DFT results

## Ti4Al2CN [P-3m1], +1.5% biaxial strain in the (0001) plane
PBE results
lattice constant a: 3.081 Å
lattice constant c: 13.55 Å
density: 4.047 g/cm³
mean distance to the nearest neighbour: 2.297 Å
shortest distance from C to its first shell of neighbours: 2.116 Å
longest distance from C to its first shell of neighbours: 2.116 Å
lab value: unstrained Ti2AlC0.5N0.5 (alloy, 211 MAX phase, P63/mmc): density 4.2 g/cm³

## CuCr2S2Te2 [Cm], -1.5% biaxial strain in the (100) plane
PBEsol results
lattice constant a: 12.66 Å
lattice constant b: 7.157 Å
lattice constant c: 7.258 Å
density: 5.955 g/cm³
mean distance to the nearest neighbour: 2.344 Å
shortest distance from Cu to its first shell of neighbours: 2.165 Å

## InTaSe4 [#187], external pressure of 1 GPa
r2SCAN+D3(BJ) results
lattice constant a: 3.533 Å
lattice constant c: 12.79 Å
density: 7.347 g/cm³
mean distance to the nearest neighbour: 2.664 Å
shortest distance from Se to its first shell of neighbours: 2.615 Å
longest distance from Se to its first shell of neighbours: 2.713 Å

## InBAsSb [#25], external pressure of 1.5 GPa
r2SCAN results
lattice constant a: 3.471 Å
lattice constant b: 4.078 Å
lattice constant c: 6.310 Å
density: 5.993 g/cm³
mean distance to the nearest neighbour: 2.286 Å
shortest distance from In to its first shell of neighbours: 2.622 Å

## Sn2GeTe3 [#164], +2% axial strain in the [0001] direction
PBE results
lattice constant a: 4.386 Å
lattice constant c: 11.14 Å
density: 6.200 g/cm³
mean distance to the nearest neighbour: 3.114 Å
shortest distance from Te to its first shell of neighbours: 3.039 Å
longest distance from Te to its first shell of neighbours: 3.196 Å

## ordered HfGa0.5Al0.5 [#65]
PBE results
lattice constant a: 6.009 Å
lattice constant b: 8.226 Å
lattice constant c: 3.014 Å
density: 10.11 g/cm³
mean distance to the nearest neighbour: 2.959 Å
shortest distance from Ga to its first shell of neighbours: 2.959 Å

## cubic perovskite CaSnO3 [#221], external pressure of 10 GPa
PBEsol results
lattice constant a: 3.951 Å
density: 5.568 g/cm³
mean distance to the nearest neighbour: 2.139 Å
mean distance from the Ca site to its 12 nearest neighbours: 2.794 Å
lab value: CaSnO3 (Pm-3m) at ambient pressure: a = 3.8 Å (diffraction); CaSnO3 (perovskite type, Pnma) at ambient pressure: density 5.572 g/cm³ (X-ray cell volume)

## ilmenite CdTiO3 [R-3], -2% biaxial strain in the (0001) plane
PBEsol results
lattice constant a: 5.137 Å
lattice constant c: 15.16 Å
density: 5.990 g/cm³
mean distance to the nearest neighbour: 1.937 Å
shortest distance from Cd to its first shell of neighbours: 2.203 Å
longest distance from Cd to its first shell of neighbours: 2.397 Å
lab value: unstrained CdTiO3 (E2_2 (ilmenite type), R-3): a = 5.26, c = 14.94 Å; unstrained CdTiO3 (ilmenite, R-3): density 5.8 g/cm³

## MoTe4Br, 2D sheet, uniaxial strain of -1% in the sheet plane, transverse to the shortest primitive vector
PBEsol results
lattice constant a: 6.770 Å
lattice constant b: 15.55 Å
mean distance to the nearest neighbour: 2.752 Å
height between the outermost atoms: 4.554 Å
shortest distance from Te to its first shell of neighbours: 2.696 Å
longest distance from Te to its first shell of neighbours: 2.950 Å

## ordered MoS0.75Se1.25 [#6], +1% axial strain in the [100] direction
PBE+D3(BJ) results
lattice constant a: 5.640 Å
lattice constant b: 3.221 Å
lattice constant c: 12.55 Å
density: 6.371 g/cm³
mean distance to the nearest neighbour: 2.455 Å
shortest distance from S to its first shell of neighbours: 2.403 Å

## Al2NP [#156], ε_biax = -1.2% in the (0001) plane
PBEsol results
lattice constant a: 3.419 Å
density: 2.791 g/cm³
mean distance to the nearest neighbour: 2.019 Å
longest distance from N to its first shell of neighbours: 2.033 Å
strain normal to the (0001) plane: 0.874 %

## Ba2LaNbS6 [#12], ε_biax = +1.6% in the (001) plane
PBE results
lattice constant a: 12.63 Å
lattice constant b: 7.339 Å
lattice constant c: 7.372 Å
density: 4.174 g/cm³
mean distance to the nearest neighbour: 2.644 Å
shortest distance from S to its first shell of neighbours: 2.461 Å

## CaCu5-type GdCo5, -4.5% axial strain in the [0001] direction
PBE results
lattice constant a: 5.033 Å
lattice constant c: 3.776 Å
density: 9.059 g/cm³
mean distance to the nearest neighbour: 2.470 Å
shortest distance from Co to its first shell of neighbours: 2.382 Å
longest distance from Co to its first shell of neighbours: 2.516 Å
lab value: unstrained GdCo5 (CaCu5 type, P6/mmm): density 8.828 g/cm³ (X-ray density); unstrained GdCo5 (P6/mmm): a = 4.979 Å (300 K)

## In3Al2P5 [R3m], +2.4% biaxial strain in the (0001) plane
PBE results
lattice constant a: 4.179 Å
lattice constant c: 49.46 Å
density: 3.685 g/cm³
mean distance to the nearest neighbour: 2.477 Å
shortest distance from In to its first shell of neighbours: 2.568 Å
longest distance from In to its first shell of neighbours: 2.591 Å

## Cd2HgS3 [#44]
PBEsol results
lattice constant a: 4.135 Å
lattice constant b: 12.39 Å
lattice constant c: 5.835 Å
density: 5.795 g/cm³
mean distance to the nearest neighbour: 2.525 Å
shortest distance from Cd to its first shell of neighbours: 2.522 Å

## ZrPtAs2Cl2 [#10], external pressure of 3 GPa
r2SCAN+D3(BJ) results
lattice constant a: 5.980 Å
lattice constant b: 3.814 Å
lattice constant c: 6.262 Å
density: 6.790 g/cm³
mean distance to the nearest neighbour: 2.467 Å
shortest distance from Cl to its first shell of neighbours: 2.478 Å